Simulation summary

Task: estimate the PBE result for VO2 (vanadium dioxide) in #141.
Answer: atomic volume 11.0 Å³ per atom
In the lab, VO2 (P21/c) shows a volume of 9.79 Å³/atom (diffraction).

Q: What does BLYP give for Sc2BN3 in #186?
A: The theoretical direct gap Eg,dir is 2.199 eV.